Simulation summary

Crystal & Space group & System & Theory & Remark & Result & lab value \\
\hline
ReSTe & P-6m2, No. 187 & - & PBEsol & - & density of states within about 0.2 eV of the Fermi energy 0.811 states/eV per atom; spin polarization ratio near the Fermi energy 8.26 %; highest spin moment of any atom 0.361 μ_B & - \\
GeTiO$_3$ & - & 2D sheet & PBEsol+U & doubtful & hole effective mass (harmonic mean over directions) 1.096 mₑ & - \\
Ba2CaMoO6 & I4/m & - & PBE & - & crystal density 5.576 g/cm³; average nearest-neighbor distance ⟨d$_{NN}$⟩ 2.147 Å; unit-cell edge length a 5.955 Å; length of lattice vector c 8.510 Å; mean distance d$_{avg}$ of the 6 nearest atoms from the Mo site 1.940 Å & a = 5.906, c = 8.388 Å (tetragonal tilted double perovskite (a0a0c-), 100 K, synchrotron X-ray powder diffraction) \\
cubic BaZrO3 & Pm-3m & started as Pm-3m & SCAN & - & calculated smallest direct gap 3.982 eV & smallest direct gap 4.89 eV (cubic perovskite, UV-visible transmittance) \\
Ga$_2$AlIn$_3$N$_6$ & P31m, No. 157 & - & LDA & - & volume per atom 13 Å3/atom & - \\
MgCd2S2Se & P3m1 & - & PBEsol & - & unit-cell edge length a 4.142 Å; length of lattice vector c 10.11 Å; crystal density 4.336 g/cm³; average nearest-neighbor distance ⟨d$_{NN}$⟩ 2.499 Å & - \\
CoFe$_7$ & P2/m, No. 10 & - & MEAM (force field) & - & G$_{VRH}$ 81.87 GPa; VRH-averaged elastic modulus E 213.8 GPa; Voigt-Reuss-Hill Poisson ratio ν$_{VRH}$ 0.306; speed of sound (longitudinal, polycrystalline) 6.044 km/s; S-wave velocity of the polycrystalline material 3.197 km/s; Debye temperature from elastic constants 469.2 K & - \\
InAl$_2$Sc$_3$N$_6$ & C2/m, No. 12 & +3% isotropic strain within the (001) plane & SevenNet-0 (machine-learned potential) & - & E$_{strain}$ 22.41 meV atom⁻¹; mean in-plane normal stress in the tension-positive convention 10.39 GPa & - \\
Zn$_3$MgO$_4$ & I-42m, No. 121 & +3% isotropic strain within the (001) plane & HSE06@PBE & - & calculated smallest direct gap 2.978 eV & Zn3MgO4 (alloy, P63mc): band gap 3.83 eV (film, optical absorption) \\
CuCoFe$_2$ & P2/m, No. 10 & +3.6% (001) biaxial strain, out-of-plane dimension fixed & CHGNet 0.3.0 (machine-learned potential) & - & E$_{strain}$ 26.10 meV atom⁻¹; mean in-plane normal stress in the tension-positive convention 9.273 GPa & - \\
InGa$_5$P$_2$As$_4$ & R3, No. 146 & - & MACE-MPA-0 (machine-learned potential) & - & bulk modulus B 66 GPa & - \\
FeRuBi$_2$O$_6$ & R3, No. 146 & +2% (0001) biaxial strain, out-of-plane dimension fixed & PBEsol & - & average nearest-neighbor distance ⟨d$_{NN}$⟩ 2.089 Å; minimum first-shell coordination distance d$_{min}$ of Fe 1.995 Å; distance from Fe to its farthest first-shell neighbor 2.164 Å & - \\
K2TiAs2 & Ibam & - & rev-vdW-DF2 & - & hole effective mass (harmonic mean over directions) 0.332 mₑ & - \\
Pt3NiGe2Si2 & Pm & - & SevenNet-0 (machine-learned potential) & - & G$_{VRH}$ 25.37 GPa; VRH-averaged elastic modulus E 71.90 GPa & - \\
ZrTaSi2 & Pmc21 & - & PET-MAD-S 1.6 (machine-learned potential) & - & volume per atom 16 Å3/atom & - \\
Ti4TaC5 & I4/mmm & - & MACE-MPA-0 (machine-learned potential) & - & volume per atom 10 Å3/atom & - \\
lead metatantalate & R3, No. 146 & - & PBE & - & electron band mass 1.16 mₑ & - \\
TaHf$_5$CN$_5$ & P3m1, No. 156 & at a pressure of 8 GPa & PBE & - & unit-cell edge length a 3.189 Å; length of lattice vector c 15.53 Å; crystal density 14.03 g/cm³; average nearest-neighbor distance ⟨d$_{NN}$⟩ 2.238 Å; mean distance d$_{avg}$ of the 6 nearest atoms from the Ta site 2.211 Å & - \\
Al$_2$AsP & R3m, No. 160 & - & PBEsol+D3(BJ) & - & calculated smallest direct gap 2.139 eV & - \\
V3Al2N & P4132 & +3% biaxial strain in the (001) plane, other dimensions held & r²SCAN & - & calculated bandgap energy 0.0 eV & - \\
InAlO3 & P63/mmc & - & GW (G0W0 from PBE) & - & calculated bandgap energy 3.8 eV & - \\
Tl & P63/mmc & - & PBE & doubtful: the k-mesh, or the interpolation on it, may be too coarse & volume per atom 31 Å3/atom & volume 28.57 Å³/atom (297 K, diffraction) \\
VAl$_2$Fe$_3$O$_8$ & C2/m, No. 12 & - & PBE+U & - & volume per atom 11 Å3/atom & - \\
ZnCdBr$_4$ & - & 2D sheet & rSCAN & - & E$_{vac}$ − E$_{VBM}$ 7.5 eV & - \\
Sn$_2$Ba$_3$ & P4$_3$2$_1$2, No. 96 & -0.5% axial strain in the [001] direction & HSE06@PBE & doubtful: the k-points may have missed a band edge, or a crossing of bands & calculated bandgap energy 0.9 eV & - \\
wurtzite indium(III) arsenide & - & -1% isotropic strain within the (0001) plane & PBEsol & - & unit-cell edge length a 4.253 Å; length of lattice vector c 7.099 Å; crystal density 5.667 g/cm³; average nearest-neighbor distance ⟨d$_{NN}$⟩ 2.619 Å; minimum first-shell coordination distance d$_{min}$ of As 2.619 Å; distance from As to its farthest first-shell neighbor 2.638 Å & unstrained InAs (sphalerite, F-43m): density 5.66 g/cm³; unstrained InAs (wurtzite, P63mc): a = 4.274 Å \\
Pt$_2$MoSi$_3$ & Pmc2$_1$, No. 26 & +3% axial strain in the [100] direction & LAK & - & density of states within about 0.4 eV of the Fermi energy 0.184 states/eV per atom & - \\
CuRb4AsBr3 & P-6m2 & - & PET-OMat-S (machine-learned potential) & - & E$_f$ -1.2 eV per atom & - \\
NiPtTe$_2$ & R3m, No. 160 & -0.8% isotropic strain within the (0001) plane & AM05 & - & density of states within about 0.2 eV of the Fermi energy 0.495 states/eV per atom; average electron speed at the Fermi level 7.054 10⁵ m/s & - \\
SrPbRu2O6 & I-42m & -1% biaxial strain in the (110) plane & optB88-vdW & - & net magnetization 0.3 Bohr magnetons per atom & - \\
Mo6CoAg & Pm-3 & +1.6% biaxial strain in the (001) plane & PBEsol & - & volume per atom 15 Å3/atom & - \\
InAlP2 & P-6m2 & - & PBEsol & - & volume per atom 22 Å3/atom & - \\